Crystal	Space group	System	Method	Remark	Result	observed
InAlN2	P3m1	-	PBEsol	-	theoretical smallest direct gap 0.631 eV	Al0.5In0.5N (alloy, wurtzite, P63mc): optical gap = 2.56 eV (film, sputtered on sapphire, degenerate n-type 10^20-10^21 cm-3, Burstein-Moss shifted)
BaZrF6	Cmme	+3% biaxial strain in the (001) plane, other dimensions held	HSE06	-	theoretical smallest direct gap 8.680 eV; ΔE vs. the undeformed cell 14.43 meV atom⁻¹; half-trace of the in-plane stress tensor (compression negative) 4.713 GPa	-
ZnHgSe₂	P3m1	-	HSE06	-	theoretical smallest direct gap 0.646 eV	-
In₂GaAlSb₄	Cm	-	HSE06	-	theoretical smallest direct gap 0.565 eV	-
BaSrAgBi	F4̄3m	+4.5% (111) biaxial strain	HLE16	-	theoretical smallest direct gap 0.536 eV	-
KLiO	F4̄3m	-	HSE06	-	theoretical smallest direct gap 4.052 eV	-
InGa₂Al₃As₆	Pmm2	-	DD-PBE0	-	theoretical smallest direct gap 1.376 eV	-
Ba₂HfSe₄	I4/mmm	+0.5% (001) biaxial strain	r²SCAN	-	theoretical smallest direct gap 1.032 eV	-
W₂CrSe₄Te₂	P3m1	-3.6% strain along the [0001] axis, no transverse cell relaxation	mTASK	not the ground state; doubtful	theoretical smallest direct gap 0.770 eV	-
LiTlZrF₆	P312	+1.5% (0001) biaxial strain	PBEsol0	-	theoretical smallest direct gap 7.736 eV	-
rocksalt ZnO	Fm3̄m	+0.75% [001] uniaxial strain	HSE06	-	theoretical smallest direct gap 3.812 eV	unstrained ZnO (wurtzite, P63mc): band gap = 3.4 eV (300 K)
BeMgZn₂Te₄	P4̄2m	-	r2SCAN+SOC	-	theoretical smallest direct gap 1.928 eV	-
LaBiO2Br2	P4mm	on the lattice of LaBiO2Cl2	DD-r2SCANH	-	theoretical smallest direct gap 3.796 eV	-
ZnCd₃S₃Se	P3m1	P = 1 GPa	HSE06	-	theoretical smallest direct gap 1.750 eV	-
ScGa₂N₃	Imm2	-	HSE06	-	theoretical smallest direct gap 3.838 eV	-
Ba₂HFI₂	P4̄m2	+1.6% strain along the [110] axis, no transverse cell relaxation	HSE06	-	theoretical smallest direct gap 4.493 eV	-
MgZnSe2	P-4m2	+2.25% biaxial strain in the (001) plane	DD-RSH-CAM	-	theoretical smallest direct gap 3.224 eV	-
AlSiP	P3m1	-4.5% uniaxial strain along [0001], other dimensions held	evGW0@PBEsol	-	theoretical smallest direct gap 2.237 eV	-
PbMg₃SeTe₃	P3m1	-	HSE06	-	theoretical smallest direct gap 2.358 eV	-
ZrSnPtSe₆	Cm	-	HSE06+D3(BJ)	-	theoretical smallest direct gap 1.202 eV; directionally averaged hole effective mass (harmonic mean) 0.345 m0	-
InGeSbS	P3m1	-	CAM-B3LYP	-	theoretical smallest direct gap 3.118 eV	-
Mg₂HgZnS₄	P3m1	P = 1 GPa	HSE06	-	theoretical smallest direct gap 2.177 eV	-
InGaP2	P3m1	-	HSE06@PBE	-	theoretical smallest direct gap 1.403 eV	Ga0.5In0.5P (alloy, F-43m): band gap = 1.98 eV
ZrCl₄	I4̄2m	-	PBEsol0	-	theoretical smallest direct gap 6.656 eV	-
BaSrPb4As4	P2/m	-	r2SCAN+rVV10+SOC	doubtful: the gap is so narrow that the bands may be crossed or inverted	theoretical smallest direct gap 0.155 eV	-
wolframite-type MgMoO4	P2/c	-3.6% biaxial strain in the (001) plane, other dimensions held	HISS	-	theoretical smallest direct gap 4.745 eV	MgMoO4 (C2/m): optical gap = 4.97 eV (the energy at which the edge's Urbach tails converge, from 100 to 500 K, by optical absorption, on a single crystal)
Ca₃AsIBr₂	P4/mmm	-	optB88-vdW	-	theoretical smallest direct gap 1.380 eV	-
In₂GaAl₂N₅	I4̄m2	-	HISS	-	theoretical smallest direct gap 2.916 eV	-
MgZnTe₂	Pmc2₁	+2.4% (100) biaxial strain	r2SCANh	-	theoretical smallest direct gap 2.472 eV	-
AgAlSe₂	P3m1	+1.5% strain along the [11̄00] axis, no transverse cell relaxation	PBEsol	-	theoretical smallest direct gap 0.983 eV	unstrained AgAlSe2 (I-42d): band gap = 2.55 eV
InAl2P2As	I-4m2	-3% biaxial strain in the (110) plane	PBEsol	-	theoretical smallest direct gap 1.431 eV	-
Li₂CaOSe	P4/mmm	-	HSE12s	-	theoretical smallest direct gap 3.936 eV	-